formula & symmetry & case & theory & computed smallest direct gap [eV] & lab value \\
\hline
yttrium scandium aluminum oxide (YScAl2O6) & P2_1/c & - & DFT (PBEsol) & 3.231 & - \\
MgVAsO6 & Cm & at 4.5 gigapascals & hybrid DFT (HSE06) & 3.612 & - \\
wurtzite boron nitride & - & uniaxial [11-20] strain of -1% & HSE06@PBE & 9.998 & BN (hexagonal (h-BN), P63/mmc): smallest direct gap = 6.45 eV (film, doped, 300 K, photocurrent excitation spectroscopy) \\
Ca2PI & R-3m & uniaxial [11-20] strain of +1.2% & HSE06@PBE & 2.909 & - \\